How well do first-principles methods describe monoclinic Sr2MnMoO6?

### Volume
| source | value | notes |
|---|---|---|
| PBE+U | 13.27 Å³/atom | calculated |
| r²SCAN+U | 12.85 Å³/atom | calculated |
| DFT (r2SCAN) | 12.69 Å³/atom | calculated |
| r²SCAN+U+rVV10 | 12.71 Å³/atom | calculated |
| measured | 12.81 Å³/atom | diffraction |